Simulation summary

NiNb$_{2}$S$_{4}$Se$_{2}$, Sb replacing S (SbS) (next to 3 Nb) in a sheet, 1/12 substitution by r²SCAN -> lattice constant a 3.342 Å, lattice constant b 17.74 Å, height between the outermost atoms 3.763 Å, change in area per atom -1.107 %
ordered GaTe$_{0.375}$Se$_{0.375}$S$_{0.25}$ in Cm by HSE06+D3(BJ) -> theoretical widest gap near the Fermi level 1.195 eV, theoretical gap between filled and empty levels 1.195 eV
MgCdZn2Se4 in Pmm2, Hg substituting for Mg, 1 in 4 by r²SCAN -> substitution energy 2.46 eV
Ba$_{2}$SrAl$_{2}$As$_{4}$ (010) surface in C2/m, 4.2 Å thick layer by HSE12s -> theoretical band gap 1.77 eV
VPdS$_{2}$ (11$\bar{2}$0) surface in P$\bar{6}$m2, 9.2 Å thick layer by HSEsol -> theoretical band gap 0.00 eV
LiInSi2O6 in C2/c, (001) surface, 7.6 Å film by r²SCAN -> surface energy 1.58 J/m2
CaZnHf$_{2}$N$_{4}$ in Cmcm, Li replacing Zn (LiZn), 1/4 substitution by TM (remark: doubtful: it includes the strain energy of another functional's geometry) -> substitution energy -0.38 eV
Co$_{2}$ZnGe (110) surface in P4/mmm, 6.0 Å thick layer by r2SCAN+rVV10 -> theoretical band gap 0.00 eV
ZrCo$_{2}$Al (110) surface in Fm$\bar{3}$m, 8.5 Å thick layer by HSE12s (remark: doubtful: it includes the strain energy of another functional's geometry) -> surface energy 2.11 J/m2
B11 TiAu, Al replacing Ti (AlTi), 1/16 substitution by r²SCAN -> substitution energy 0.27 eV
YTaN$_{2}$ in P6$_{3}$/mmc, Gd replacing Y (GdY), 1/8 substitution by GGA-PBEsol -> density of states within about 0.4 eV of the Fermi level 0.061 states/eV per atom, spin polarisation near the Fermi level -1.29 %, net spin moment of the cell 7.012 μB, largest spin moment on one atom 6.794 μB
MoAlN2 in P3m1, (11-20) surface, 4.5 Å film by r2SCAN+SOC (remark: doubtful: it includes the strain energy of another functional's geometry) -> surface energy 1.51 J/m2
MnFe$_{3}$ (0001) surface in P6$_{3}$/mmc, 5.8 Å thick layer by TM -> density of states within about 0.2 eV of the Fermi level 1.031 states/eV per atom, spin polarisation near the Fermi level -65.18 %, largest spin moment on one atom 3.800 μB
Be2HgZnSe4 in Cm, (010) surface, 3.9 Å film by HISS+SOC -> ionization energy 6.95 eV
Co$_{2}$Pt, (001) thin film, ~11 Å thick, outermost Co replaced by Ni by LDA -> net moment 1.09 μB/atom
TiMo3Te8 in P-6m2, neutral Te vacancy (site 1 of 4), 36-atom cell by LDA -> density of states within about 0.4 eV of the Fermi level 0.409 states/eV per atom
SrCa6Mg2 in P4/mmm by BEEF-vdW -> density of states within about 0.4 eV of the Fermi level 1.128 states/eV per atom
KZrTe$_{2}$ (11$\bar{2}$0) surface in R3m, 6.1 Å thick layer by optB88-vdW -> work function 3.55 eV
GeSi$_{11}$ in P31m, neutral Li at an interstitial site (Li$_{i}$), Si-rich limit, 36-atom supercell by GGA-PBEsol -> defect formation energy 0.02 eV
rock-salt SnAs in Fm-3m by r²SCAN -> energy of formation -0.06 eV/atom
Hf2TiCrN4 in I-4m2, (100) surface, 10.9 Å film by PBEsol+DMFT -> largest lasting moment of a d shell in the paramagnet 3.917 μB, largest instantaneous moment of a d shell 4.048 μB
ordered Sn$_{0.25}$Ge$_{0.3125}$Si$_{0.4375}$ in P3m1, neutral Ge monovacancy (VGe) (site 5 of 5), 48-atom cell, μ$_{i}$ = μ$_{i}$(pure element) by GGA-PBEsol (remark: doubtful: it includes the strain energy of another functional's geometry) -> defect formation energy 0.34 eV
ScNi$_{2}$AsO$_{6}$ in R3, neutral Ni monovacancy (VNi) (site 2 of 2), 40-atom cell, μ$_{i}$ = μ$_{i}$(pure element) by r²SCAN (remark: doubtful: it includes the strain energy of another functional's geometry) -> defect formation energy 2.62 eV
ZnO (110) surface in I4cm, 4.5 Å thick layer by HSE06 -> theoretical smallest direct gap 2.784 eV; vs lab value: bulk ZnO (P63mc): band gap = 3.37 eV (powder, 10 K, photoluminescence)